Calculated properties

Task: estimate the MACE-MPA-0 (machine-learned potential) result for ordered Ta₀.₂₅Nb₀.₇₅N (C2/m, #12).
Answer: formation enthalpy -0.96 eV/atom

Task: estimate the r²SCAN result for Rh₃Mn₂Sr₆O₁₅ (R32, #155).
Answer: magnetization M 0.04 μ_B/atom

Task: estimate the GGA-PBEsol result for HfNbTi2Si4 (Pmmm).
Answer: average volume per atom 15.2 A^3/atom

Task: estimate the MACE-MPA-0 (machine-learned potential) result for Zn₃Mg₄O₇ (C2/m, #12) (C2/m ordered phase, 43% dissimilar pairs).
Answer: ΔE relative to the Cm configuration 1.822 meV/atom

Task: estimate the GGA-PBE result for Sc2In3BN6 (Cm).
Answer: computed E_gap 0.40 eV

Task: estimate the MACE-MPA-0 (machine-learned potential) result for Ti₂CaBaO₆ (P4mm, #99).
Answer: formation enthalpy -3.23 eV/atom

Task: estimate the PBE+U result for CoCdK₂F₆ (C2, #5).
Answer: highest spin moment of any atom 2.800 μ_B

Task: estimate the GGA-PBEsol result for ordered Cs₀.₇₅Li₀.₂₅Ge (Pnma, #62).
Answer: computed minimum vertical band gap 1.095 eV

Task: estimate the GGA-PBEsol result for SnPtY₂O₆ (R3̄, #148).
Answer: average volume per atom 13.6 A^3/atom

Task: estimate the GGA-PBE result for AlGa₂ScN₄ (Cm, #8) (remark: doubtful).
Answer: electron effective mass m* 0.45 m_0

Task: estimate the PBE+D3(BJ) result for 1T-HfSe₂ (P3̄m1, #164) (+3% equibiaxial strain in (0001)).
Answer: wavenumber of the lowest-lying optical phonon at the Brillouin zone centre (negative if imaginary) 94.98 cm-1

Task: estimate the GGA-PBE result for MoPt2 (Immm) (+1.2% biaxial strain in the (001) plane).
Answer: cell parameter a 2.813 Å, b-axis length 4.021 Å, length of lattice vector c 8.293 Å, density ρ 17.21 g/cm^3, ⟨dNN⟩ 2.741 Å and smallest first-neighbour distance of platinum 2.717 Å
In experiments on MoPt2 (Immm), a = 2.748, b = 3.915, c = 8.238 Å (diffraction, on the paper's own axes).

Q: What does PET-OMat-S (machine-learned potential) give for GaInO₃ (R32, #155) (+1% equibiaxial strain in (0001))?
A: The average volume per atom is 11.8 A^3/atom.
In the lab, unstrained GaInO3 (P63/mmc) shows a volume of 11.42 Å³/atom (diffraction).

Q: What does MACE-MPA-0 (machine-learned potential) give for NiCo₂Fe₃ (P3̄m1, #164) (remark: without LO-TO splitting)?
A: The highest Γ-point phonon frequency is 233 cm-1.

Task: estimate the WC result for LiBeP (P4/nmm) (on the lattice of LiBeAs) (remark: doubtful).
Answer: elastic constant C44 36.08 GPa, ν_VRH 0.174, aggregate compressional wave velocity VP 6.954 km/s, shear sound speed (polycrystalline) 4.368 km/s and Debye temperature derived from elastic moduli 590.7 K

Q: What does GGA-PBE give for CoMnSr₂O₆ (Fm3̄m, #225) (-1.6% uniaxial strain parallel to [110])?
A: The computed E_gap is 0.00 eV.

Q: What does GGA-PBEsol give for Sn₃Au₃Si (Cm, #8)?
A: The density of states within about 0.2 eV of the Fermi energy is 0.349 states/eV per atom.

Q: What does GGA-PBE give for SnTi₃ (Pm3̄m, #221) (+1.5% uniaxial strain parallel to [001])?
A: The density of states within about 0.2 eV of the Fermi energy is 1.427 states/eV per atom, the Fermi-surface average of vF is 1.820 10⁵ m/s, the strain energy is 0.432 meV/atom and the uniaxial tensile stress (negative in compression) is 0.507 GPa.

Q: What does GGA-PBEsol give for TaLi₂SbO₆ (R3̄, #148)?
A: The density ρ is 6.505 g/cm^3, the ⟨dNN⟩ is 1.968 Å, the cell parameter a is 5.172 Å, the length of lattice vector c is 13.64 Å and the avg. NN distance at the Sb site (6 neighbors) is 1.987 Å.

Q: What does GGA-PBE give for Cu₃AsSe₄ (I4̄2m, #121) (-0.75% equibiaxial strain in (100))?
A: The density of states within about 0.2 eV of the Fermi energy is 0.379 states/eV per atom, the strain energy is 0.571 meV/atom and the average of the two in-plane principal stresses (tension taken as positive) is -0.512 GPa.

Q: What does PW91 give for HgInNaSc (P4/nmm, #129)?
A: The density of states within about 0.2 eV of the Fermi energy is 0.564 states/eV per atom.

Q: What does revPBE give for fluorite-type CoSi₂ (Fm3̄m, #225) (-0.5% equibiaxial strain in (001))?
A: The average volume per atom is 12.9 A^3/atom.
As measured, unstrained CoSi2 (Fm-3m) has a volume of 12.87 Å³/atom (diffraction).

Task: estimate the GGA-PBEsol result for pyrolusite (MnO₂) (+1.5% uniaxial strain parallel to [110]).
Answer: average strain perpendicular to the loading direction -0.235 %

Q: What does GGA-PBE give for ordered Sn₀.₅Si₀.₅O₂ (Fmmm, #69)?
A: The cell parameter a is 5.576 Å, the b-axis length is 13.36 Å, the length of lattice vector c is 15.04 Å, the density ρ is 2.500 g/cm^3 and the ⟨dNN⟩ is 1.721 Å.